DFT results

We ran GGA-PBEsol on Mg$_3$Y intermetallic (Pm$\bar{3}$m) and found that its calculated electronic band gap is 0.0 eV.
We ran HSE on rhombohedral Sb (+1.5% biaxial strain in the (10-10) plane) and found that its calculated electronic band gap is 0.0 eV. Experimentally, unstrained Sb (amorphous) has a band gap of 0.1 eV.
When Nb$_2$Mo$_4$IrAl intermetallic (Pm) is calculated with r²SCAN, the calculated electronic band gap is 0.0 eV.
We ran HISS on CuHg$_2$AlSe$_2$S$_2$ (Fmm2) and found that its calculated electronic band gap is 1.6 eV.
We ran DD-r²SCANH on ε-In$_2$S$_3$ (-0.5% biaxial strain in the (10-10) plane) and found that its calculated electronic band gap is 1.8 eV. Measurements on unstrained In2S3 (I41/amd) find a band gap of 2.1 eV.
When HfTi$_2$Ru$_3$Fe$_3$Ge$_3$ (Imm2) is calculated with r²SCAN+rVV10, the calculated electronic band gap is 0.4 eV.
We ran LC-ωPBE+SOC on PtCl3I (C2/m) (biaxially strained by -1.2% in the (001) plane) and found that its calculated electronic band gap is 5.9 eV.
When GeI2 (R-3m) is calculated with DSH, the calculated electronic band gap is 2.8 eV. Measurements on GeI2 (P-3m1) find a band gap of 2.59 eV (optical measurement).
We ran MGGAC on Pd$_3$TeS$_2$Se$_3$ (P3m1) and found that its calculated electronic band gap is 0.0 eV.
When the lanthanum nickel oxide La$_2$NiO$_2$ (I4/mmm) is calculated with PBEsol+SOC, the calculated electronic band gap is 0.0 eV.
When Cu2TeI6 (R-3) is calculated with B3PW91, the calculated electronic band gap is 2.2 eV.
When Cd3ZnO4 (P-43m) (+1% biaxial strain in the (110) plane) is calculated with vdW-DF3-opt1, the calculated electronic band gap is 0.0 eV. As measured, unstrained Cd3ZnO4 (alloy, Fm-3m) has an optical gap of 2.8 eV.
We ran WC on the magnesium zinc sulfide MgZn$_2$S$_3$ (P3m1) (-0.5% biaxial strain in the (0001) plane) and found that its calculated electronic band gap is 2.2 eV.
When WMo$_2$Pt intermetallic (P4/mmm) is calculated with r²SCAN, the calculated electronic band gap is 0.0 eV.
We ran PBEsol+DMFT on MgFeNi2C (P4/mmm) (-1.5% strain along [100], no Poisson relaxation) and found that its calculated electronic band gap is 0.0 eV.
We ran DD-RSH-CAM on RhAsTe (P2$_1$3) and found that its calculated electronic band gap is 0.9 eV.
We ran HSE on Nb$_3$IrPt$_2$ intermetallic (P4/mmm) and found that its calculated electronic band gap is 0.0 eV.
When Ba$_2$SrP$_2$O$_6$ (C2/m) (on the lattice of Ba2SrB2O6) is calculated with HSE, the calculated electronic band gap is 0.9 eV.
We ran HSE on PbZn$_4$Te$_3$Se$_2$ (C2/m) and found that its calculated electronic band gap is 0.0 eV.
We ran HISS+SOC on ordered GaAs$_{0.8}$Sb$_{0.2}$ (R3m) and found that its calculated electronic band gap is 0.6 eV.
We ran rev-vdW-DF2 on GaAl$_4$P$_2$As$_3$ (R3m) and found that its calculated electronic band gap is 1.3 eV.
We ran rev-vdW-DF2 on Ta$_3$W$_2$Mo intermetallic (P4/mmm) and found that its calculated electronic band gap is 0.0 eV.
When the ruthenium oxide RuO$_2$ (P4$_2$/mnm) (-0.75% biaxial strain in the (001) plane) is calculated with GGA-PBEsol, the calculated electronic band gap is 0.0 eV. In experiments on unstrained RuO2 (rutile, P42/mnm), the band gap is 0 eV (metallic, no gap).
When CoPt$_2$Ni intermetallic (P2/m) (+2.4% biaxial strain in the (001) plane, other dimensions held) is calculated with HSE12, the calculated electronic band gap is 0.0 eV.